Calculated properties

formula & symmetry & system & experiment & functional & calculated bandgap [eV] \\
\hline
monoclinic Li2TlMgSbSe4 & Cm & - & - & G0W0 with spin-orbit coupling & 1.2 \\
orthorhombic Si2BC2P & Cmc21 & - & - & HSE06 & 2.4 \\
Si4P2S5 & P42/mcm & - & - & HSE06 & 3.5 \\
CuGa5S8 & P-42m & - & CuGa5S8 (amorphous): band gap = 2.0 eV (film, spray pyrolysis) & r2SCAN+rVV10 & 1.4 \\
orthorhombic LaOS & Cmce & - & optical gap = 2.56 eV (the onset of absorption within the sulphur pairs, at an unstated temperature, by diffuse reflectance, on a powder) & r2SCAN & 1.8 \\
triclinic yttrium metaborate (YB3O6) & P1 & - & - & HSE06 & 7.0 \\
monoclinic La2YB3O9 & C2/c & - & - & HSE06 & 6.8 \\
orthorhombic RbGa2Al5O2N6 & Cmc21 & - & - & HSE06 & 4.1 \\
NaCeGe2N4 & I-4 & - & - & HSE06 & 3.6 \\
triclinic Sr20O8(AsO3)5(AsO4)3 & P1 & - & - & HSEsol & 4.4 \\
Ag24PdS7Br8 & P-1 & - & - & r2SCANh & 1.5 \\
triclinic NaSr3Hf2Ta3N10 & P1 & - & - & r2SCAN & 1.6 \\
monoclinic Mg9Al2P8 & Cc & - & - & HSE06 & 2.0 \\
monoclinic PbZnAlF7 & C2/c & - & - & HSE06 & 6.9 \\
triclinic As6S5 & P1 & no spin & - & r2SCAN+rVV10 & 1.8 \\
monoclinic SiTeS & P21/c & - & - & G0W0 with spin-orbit coupling & 2.8 \\
triclinic BiGe7O15F & P1 & no spin & - & HSE06 & 4.7 \\
cubic radium nitrate (Ra(NO3)2) & Pa-3 & - & - & HSE06 & 5.7 \\
Sr2Sc7Hf2In3C3O2 & P4mm & - & - & PBEsol & 0.0 \\
orthorhombic Pb2OIF & Cmme & - & - & HSE06 & 3.0 \\
hexagonal MgWN2 & P-6m2 & - & - & HSE06 & 1.2 \\
hexagonal BaHgO2 & P63/mcm & - & - & HSE06 & 3.8 \\
VMoAs22Te12Se24 & P1 & - & - & HSE06 & 0.7 \\
PbO2 & I41/amd & - & PbO2 (β, P42/mnm): optical gap = 1.7 eV & r2SCAN & 0.2 \\
Al2O3 & Pbcn & - & Al2O3 (hR10, R-3c): band gap = 8.7 eV (ceramic, >99% purity) & DD-r2SCANH & 9.4 \\
2H-molybdenum(IV) telluride & P63/mmc & - & band gap = 1.0 eV (2H, indirect, bulk) & HSE06 & 1.2 \\
monoclinic GdSiBO5 & P21/c & - & - & r2SCAN & 4.8 \\
triclinic GdPaZr6O16 & P1 & - & - & HSE06 & 5.0 \\
orthorhombic ordered In0.5Al0.5As & Pna21 & - & - & r2SCAN & 1.3 \\
triclinic MnGa3Nb11WO36 & P1 & - & - & HSE06 & 3.0 \\
triclinic Ca2Bi10O17 & P1 & - & - & HSE06 & 3.5 \\
monoclinic Sr4Ca2Hf3O10S2 & P21/c & - & - & HSE06 & 4.1 \\